Simulation summary

| Formula | Symmetry | System | Functional | Computed smallest direct gap [eV] | measured |
|---|---|---|---|---|---|
| GaAlTeO$_{6}$ | P$\bar{4}$2$_{1}$m, tetragonal | - | r²SCAN | 2.456 | - |
| MgSnSSe | R3m | - | HSE06@PBE | 1.008 | - |
| GeBi$_{2}$Te$_{4}$ | R3m, rhombohedral | nanosheet, layer count 1 | rev-vdW-DF2 | 0.575 | bulk GeBi2Te4 (alloy, R-3m): band gap = 0.18 eV (10 K, photon-energy-dependent ARPES) |
| MgO (magnesium oxide) | - | (001) slab, thickness t ≈ 8 Å | HSE | 4.960 | - |
| wurtzite boron nitride | - | (11$\bar{2}$0)-oriented surface, 5.1 Å thick | HSE06@PBE | 5.426 | BN (hexagonal layered, P63/mmc): smallest direct gap = 6.36 eV (film, 300 K, photocurrent excitation spectroscopy) |
| Ge$_{3}$Si$_{2}$C | Imm2, orthorhombic | (100)-oriented surface, 3.6 Å thick | GGA-PBEsol | 0.176 | - |
| chalcopyrite MgSiAs2 | I-42d | (110) surface, 12.6 Å film | HSE06@PBE | 1.643 | bulk MgSiAs2 (I-42d): band gap = 1.83 eV |
| 1T-hafnium disulfide | P$\bar{3}$m1, trigonal | - | PBE0@PBE | 3.581 | - |
| In$_{2}$NP | P3m1, trigonal | (11$\bar{2}$0)-oriented surface, 5.7 Å thick | GGA-PBEsol | 0.697 | - |
| MgZnO2 | Cm | - | HSE06@PBE | 3.717 | MgZnO2 (alloy, P63mc): band gap = 4.5 eV (film) |
| diaspore (HAlO$_{2}$) | Pnma, orthorhombic | - | GGA-PBEsol | 5.960 | - |
| Hf$_{2}$ZrS$_{6}$ | R$\bar{3}$, rhombohedral | nanosheet, layer count 1 | HSE06@PBE | 2.774 | - |
| InGaSSe | P6$_{3}$mc, hexagonal | nanosheet, 2-layer slab | HSE06@PBE | 1.982 | - |
| Zr$_{2}$SSe$_{3}$ | Cm, monoclinic | nanosheet, layer count 1 | DFT-LDA | 0.561 | - |
| 15R-zinc sulfide | - | - | GGA-PBEsol | 2.113 | ZnS (β, F-43m): band gap = 3.6 eV (0 K) |
| InGaSe2 | P-3m1 | sheet, 4 layers | HSE06@PBE | 1.332 | - |